Computed values

compound  symmetry  case  functional  remark  result  measured
Mg2SSe  C2/m  neutral S vacancy, under -2.4% of biaxial strain in the (11-20) plane ({110} on the underlying cubic axes), 72-atom cell  HSE06@PBE  -  computed widest band gap in the vicinity of the Fermi level 1.754 eV; computed E<sub>LUMO</sub> − E<sub>HOMO</sub> 1.754 eV  -
Sn<sub>2</sub>CuAu  Imm2  (010) face, 10.5 Å film  GGA-PBEsol  -  work function φ 4.52 eV  -
lithium hydroxide  P4/nmm  2D sheet, 3 layers  DFT-LDA  -  cleavage energy 0.32 J/m2  -
AuCu3-type Pb<sub>3</sub>La  -  (111) face, 11.5 Å film  WC  doubtful: it includes the strain energy of another functional's geometry  surface formation energy 0.60 J/m2  -
manganese(II) sulfide  R-3m  neutral vacant Mn site (VMn), 28-atom cell  DFT-LDA  doubtful: the moment doesn't fit the electron count, so bands are partly filled on this k-mesh  cell spin magnetic moment 3.842 μ_B; highest spin moment of any atom 4.434 μ_B  -
Ti<sub>3</sub>WSi<sub>4</sub>  Pmm2  neutral N interstitial (N<sub>i</sub>), under -0.5% of biaxial strain in the (001) plane ({10-10} on the underlying hexagonal axes), 32-atom cell, from the pure elements  PET-OMat-S (machine-learned potential)  -  defect formation enthalpy ΔH<sub>f</sub> -0.88 eV  -
Mo<sub>2</sub>WS<sub>3</sub>Se<sub>3</sub>  Cm  -  PBE+D3(BJ)  -  hole conductivity effective mass (directional harmonic mean) 0.776 m_0  -
VScSi<sub>2</sub>  Pmn2<sub>1</sub>  (100) face, 7.2 Å film  rSCAN  -  work function φ 4.00 eV  -
chalcopyrite CuGaSe2  I-42d  (110) surface, 6.0 Å film  DFT-LDA  doubtful: it includes the strain energy of another functional's geometry  surface formation energy 0.50 J/m2  -
tungsten  -  -  revPBE  -  DOS near E<sub>F</sub> (about ±0.4 eV) 0.470 states/eV per atom  -
WTaSi<sub>4</sub>  C2/m  neutral vacant Si site (VSi) (next to 5 Si, 3 Ta and 2 W), 36-atom cell, from the pure elements  MACE-MPA-0 (machine-learned potential)  -  defect formation enthalpy ΔH<sub>f</sub> 1.98 eV  -
w-boron nitride  P6<sub>3</sub>mc  -  r²SCAN  -  computed E<sub>g</sub> (direct) 8.909 eV  BN (hexagonal (layered), P63/mmc): smallest direct gap 6.42 eV (film, 300 K, photocurrent excitation spectroscopy)
InAlAsSb  P3m1  Te substituting for Sb, 1 in 9  r²SCAN  doubtful  DOS near E<sub>F</sub> (about ±0.4 eV) 0.124 states/eV per atom  -
Ti<sub>2</sub>ZrHfN<sub>4</sub>  P-1  -  r²SCAN+SOC  -  DOS near E<sub>F</sub> (about ±0.4 eV) 0.392 states/eV per atom  -
Sn<sub>4</sub>GeS<sub>3</sub>Te<sub>2</sub>  R3m  (010) face, 4.2 Å film  DFT-LDA  doubtful: it includes the strain energy of another functional's geometry  surface formation energy 0.29 J/m2  -
lautite (CuAsS)  -  (010) face, 7.5 Å film  GGA-PBEsol  -  nearest-neighbor distance averaged over all atoms 2.237 Å; slab thickness d between the centres of the outermost atoms 5.927 Å; minimum nearest-neighbour distance 2.201 Å  -
MoTaSe<sub>2</sub>Te<sub>2</sub>  P1  -  PBE+D3(BJ)  -  unit-cell edge length a 3.455 Å; unit-cell parameter b 5.993 Å; unit-cell parameter c 13.49 Å  -
Co2SiGe  P21  -  vdW-DF-cx  -  atomic volume 11.5 Å^3/atom  -
Rh<sub>2</sub>ThSi<sub>2</sub>  I4/mmm  Al replacing Si (AlSi), 1 in 10  r²SCAN+rVV10  -  substitution energy E<sub>sub</sub> 0.49 eV  -
Hg<sub>3</sub>CdSb<sub>4</sub>S<sub>8</sub>Cl<sub>4</sub>  Pm  -  GGA-PBE  -  m<sub>e</sub>* 0.36 m_0  -
willemite-II silicon nitride  I-43d  neutral vacant Si site (VSi), 28-atom cell  r²SCAN  -  computed widest band gap in the vicinity of the Fermi level 3.299 eV; computed E<sub>LUMO</sub> − E<sub>HOMO</sub> 0.498 eV  undoped Si3N4 (c (cubic), Fd-3m): band gap 4.8 eV
Sb<sub>2</sub>Se<sub>2</sub>Te  R3m  2D sheet, 2 layers  DFT-LDA  -  computed E<sub>g</sub> (direct) 0.435 eV  -
TaIrTe4  Pmn21  sheet, 1 layer  PET-MAD-S 1.6+D3(BJ) (machine-learned potential)  -  formation energy from the elements -0.32 eV atom⁻¹  -
mercury sulfide  P6<sub>3</sub>mc  Bi replacing S (BiS) (site 1 of 2), under +0.75% of biaxial strain in the (0001) plane, 1 in 16  MACE-MPA-0 (machine-learned potential)  -  substitution energy E<sub>sub</sub> 1.22 eV  -
Na2MnCl4  Pbam  (010) surface, 18.1 Å film  PBE+U  -  total magnetic moment per atom 0.71 μB/atom  -
ordered Hf<sub>0.5</sub>Zr<sub>0.5</sub>O<sub>2</sub>  I4<sub>1</sub>/a  -  HSE06@PBE  -  computed bandgap 6.31 eV  -
NbYBe<sub>2</sub>Si<sub>2</sub>  P-3m1  (11-20) face, 3.7 Å film  GGA-PBE  -  nearest-neighbor distance averaged over all atoms 2.364 Å; slab thickness d between the centres of the outermost atoms 2.015 Å; minimum nearest-neighbour distance 2.213 Å  -
NbTaLi<sub>2</sub>O<sub>6</sub>  R3  neutral vacant Nb site (VNb), 40-atom cell  GGA-PBEsol  -  cell spin magnetic moment 5 μ_B; highest spin moment of any atom 0.818 μ_B  -
In  -  (111) film, about 10 Å thick, with Pb for the outermost In  PBEsol+D3  doubtful  DOS near E<sub>F</sub> (about ±0.2 eV) 0.448 states/eV per atom  -
LiGeTaO5  Pnma  -  SevenNet-l3i5 (machine-learned potential)  -  bulk elastic modulus 102 GPa  -
Pb<sub>3</sub>Sn<sub>2</sub>Si<sub>3</sub>  P3m1  -  DFT-LDA  -  DOS near E<sub>F</sub> (about ±0.4 eV) 0.158 states/eV per atom  -
La3Co4Sn13  Pm-3n  neutral Sn-on-Co antisite, 40-atom cell, from the pure elements  GGA-PBEsol  doubtful  defect formation enthalpy ΔH<sub>f</sub> 2.60 eV  -